DFT results

DFT (r2SCAN) predicts that the (11-20) face of Ca2Cu2PAs (space group P-6m2) (4.1 Å thick) has an ionisation energy of 3.90 eV.
hybrid DFT (HSE06) gives InAl4AsPSb3 (space group Cm) a calculated E_gap of 1.41 eV.
hybrid DFT (HSE06) predicts that Zr2Ti2N3 (space group C2/m) (remark: doubtful: it includes the strain energy of another functional's geometry) has a formation energy of -1.70 eV/atom.
SCAN+rVV10 predicts that neutral Ga on the As site in Ba2GaAsP (space group Pmmn) (simulation box of 30 atoms) has a near-Fermi-level density of states (DOS, window half-width ≈ 0.4 eV) of 0.356 states/eV per atom.
DFT-PBEsol gives Sn substituting for Bi (3-fold site) in Bi2OS2 (space group Cmc21) (1 in 12) (remark: doubtful: the moment doesn't fit the electron count, so bands are partly filled on this k-mesh) a net spin magnetisation per cell of 0.678 μB and a highest spin moment of any atom of 0.085 μB.
HISS predicts that the (0001) face of Rh3Al4 (space group R-3m) (13.4 Å thick) has a near-Fermi-level density of states (DOS, window half-width ≈ 0.2 eV) of 0.388 states/eV per atom.
MACE-MPA-0 (machine-learned potential) gives Nb10Mo (space group C2/m) (remark: without LO-TO splitting) a highest optical phonon frequency at Γ of 220 1/cm.
hybrid DFT (HSE06) gives Sr2TaO4 (space group I4/mmm) a near-Fermi-level density of states (DOS, window half-width ≈ 0.2 eV) of 0.301 states/eV per atom.
HSEsol gives the (110) face of MgScNi (space group P4/mmm) (6.7 Å thick) a near-Fermi-level density of states (DOS, window half-width ≈ 0.2 eV) of 0.500 states/eV per atom.
PBE0 predicts that a neutral vacancy on the Se sublattice (site 3 of 3) in Ga2TeSe (space group P3m1) (simulation box of 36 atoms) has a calculated largest eigenvalue gap in the neighborhood of the Fermi level of 1.250 eV and a calculated energy gap between occupied and unoccupied states of 1.250 eV. In the lab, GaTe0.5Se0.5 (alloy, monoclinic, C2/m) shows a band gap of 1.8 eV (nanostructure, photoluminescence).
hybrid DFT (HSE06) predicts that HfNbN2 (space group P-6m2) has a near-Fermi-level density of states (DOS, window half-width ≈ 0.4 eV) of 0.231 states/eV per atom.
hybrid DFT (HSE06) predicts that Mo substituting for Al in Al6Ge5 (space group R-3c) (substituted fraction x = 1/24) has a calculated energy gap between occupied and unoccupied states of 0.000 eV.
hybrid DFT (HSE06) predicts that a neutral vacancy on the Sn sublattice in TiSn3S7Se (space group R3m) (simulation box of 24 atoms) has a calculated largest eigenvalue gap in the neighborhood of the Fermi level of 1.615 eV and a calculated energy gap between occupied and unoccupied states of 1.615 eV.
SevenNet-l3i5 (machine-learned potential) gives Ag2Au3In (space group C2) a formation energy of -0.11 eV/atom.
DFT-PBEsol gives F substituting for O (site 1 of 3) in strontium gallate (space group Ama2) (substituted fraction x = 1/24) a substitution energy E_sub of 0.94 eV.
optB86b-vdW predicts that the (101) face of Y4AgZn (space group P4/mmm) (10.2 Å thick) has a near-Fermi-level density of states (DOS, window half-width ≈ 0.2 eV) of 1.449 states/eV per atom.
r²SCAN+SOC predicts that the (100) face of Pd2InSb (space group P21/c) (7.9 Å thick) (remark: doubtful) has a near-Fermi-level density of states (DOS, window half-width ≈ 0.2 eV) of 0.437 states/eV per atom.
hybrid DFT (HSE06) predicts that Ni4Cu3 (space group I4/mmm) (remark: doubtful: it includes the strain energy of another functional's geometry) has a formation energy of 0.05 eV/atom.
DFT (r2SCAN) gives Pd9Ni2Au (space group P4/mmm) a unit-cell edge length a of 3.885 Å and a cell parameter along the c axis of 11.56 Å.
DFT (LDA) gives the (110) face of RhBi4 (space group P4/nbm) (19.9 Å thick) a calculated E_gap of 0.00 eV. When bulk RhBi4 (hexagonal) is measured, the band gap is 0 eV (a metal, no gap).
hybrid DFT (HSE06) predicts that Au substituting for Pd (next to 8 Pd, 1 Ru and 5 Ti) in Ti3RuPd4 (space group P4/mmm) (substituted fraction x = 1/16) has a near-Fermi-level density of states (DOS, window half-width ≈ 0.4 eV) of 0.326 states/eV per atom.
hybrid DFT (HSE06) predicts that the (010) face of Ti2AgAl3 (space group Cmmm) (12.4 Å thick) (remark: doubtful: it includes the strain energy of another functional's geometry) has a surface energy of 2.04 J/m^2.
LAK predicts that Ti6AlAs2 (space group P31m) has a near-Fermi-level density of states (DOS, window half-width ≈ 0.4 eV) of 0.506 states/eV per atom.
DFT (r2SCAN) gives the (100) surface of MgPt5Al2 (space group I4/mmm) (6.0 Å film) a WF of 4.84 eV.
mBEEF gives Ta3NbZn4 (space group I4mm) a near-Fermi-level density of states (DOS, window half-width ≈ 0.4 eV) of 0.774 states/eV per atom and a mixing enthalpy with respect to P4/nmm TaZn and P4/nmm NbZn of -0.335 meV per atom.
DFT (r2SCAN) predicts that BaPd2Ag4 (space group I4/mmm) has a formation energy of -0.20 eV/atom.
DFT (r2SCAN) gives Rh4CuAl5 (space group P4/mmm) a unit-cell edge length a of 2.964 Å, a cell parameter along the c axis of 14.97 Å, a volumetric mass density of 7.701 g/cm3, a ⟨dNN⟩ of 2.573 Å and a shortest interatomic distance of 2.566 Å.
DFT (r2SCAN) predicts that In substituting for Mn in BaSrMnO4 (space group I4mm) (1 in 4) has a unit-cell edge length a of 3.950 Å, a cell parameter along the c axis of 12.90 Å, a mean dopant–neighbour distance over the 6 closest atoms of 2.123 Å and a lattice volume change on a per-atom basis of 4.804 %.
LDA+U predicts that LiNbO3-type magnesium titanate (space group R3c) has an average volume per atom of 10.1 Å3/atom. Measurements on MgTiO3 (R-3) find a volume of 10.26 Å³/atom (diffraction).
DFT-PBEsol gives Ag4Cu3Pd3 (space group Cmmm) a calculated E_gap of 0.00 eV.
DFT (r2SCAN) gives the (001) face of lanthanum titanium trioxide (space group C2/m) (11.7 Å thick) a CBM depth below vacuum of 2.53 eV.
PET-MAD-S 1.6 (machine-learned potential) predicts that SrMgGe3 (space group Cmcm) has a bulk modulus K of 46 GPa.